Calculated properties

Calculations on rhombohedral LuScSe2 [R3m, no. 160] with PET-MAD-S 1.6 (machine-learned potential) yield a K_0 of 86 GPa.

Calculations on rhombohedral Bi4Ga2In5P3 [R3m, no. 160] with HSE06 hybrid DFT yield a volume per atom of 31 Å3/atom.

With HSE06+D3, we obtain for CNH6F [R3m] a computed direct gap E_g,dir of 8.477 eV.

Calculations on Rh2PdAuNi4Ge4 [I4mm] (+1.6% biaxial strain in the (001) plane, other dimensions held) with PET-OMAD-S (machine-learned potential) yield a min. optical phonon freq. at Γ (imag. as negative) of 61.95 1/cm.

Calculations on tetragonal ordered HfZn0.5Cd0.5 [P4/mmm, no. 123] (on the lattice of Hf2ZnIn) with rev-vdW-DF2 yield a density of states within about 0.2 eV of the Fermi energy of 0.942 states/eV per atom and a Fermi-surface average of v_F of 3.765 10⁵ m/s.

Calculations on NbWTiC3 [Cm] with r2SCAN+SOC yield a formation enthalpy of -0.2 eV atom⁻¹.

Calculations on tetragonal tin(IV) fluoride (SnF4) [I4_1md, no. 109] with MACE-MPA-0 (machine-learned potential) yield a volume per atom of 15 Å3/atom. Experimentally, SnF4 (I4/mmm) has a volume of 13.01 Å³/atom (diffraction).

Calculations on K2Ag2TiS4 [C222] with DFT-LDA yield a min. optical phonon freq. at Γ (imag. as negative) of 37.51 1/cm.

With DD-PBE0, we obtain for rhombohedral BiBr6Na2Rb [R3, no. 146] a computed direct gap E_g,dir of 5.676 eV.

With PET-OMat-S (machine-learned potential), we obtain for orthorhombic C4MoTa2Zr [Pmmm, no. 47] a K_0 of 291 GPa.

With HSE06 hybrid DFT, we obtain for orthorhombic copper peroxide (CuO2) [Immm, no. 71] a volume per atom of 10 Å3/atom. In the lab, CuO2 (Fmmm) shows a volume of 18.93 Å³/atom (diffraction).

With r2SCAN meta-GGA, we obtain for BaWO4 [I41/amd] a polycrystalline shear modulus in the Voigt-Reuss-Hill approximation of 13.40 GPa, a modulus of elasticity (Hill average) of 37.31 GPa, a relative total energy (I41/a phase taken as zero) of 42.69 meV atom⁻¹, a Poisson's ratio (Voigt–Reuss–Hill average) of 0.393 and a polycrystalline longitudinal sound velocity of 3.708 km s⁻¹.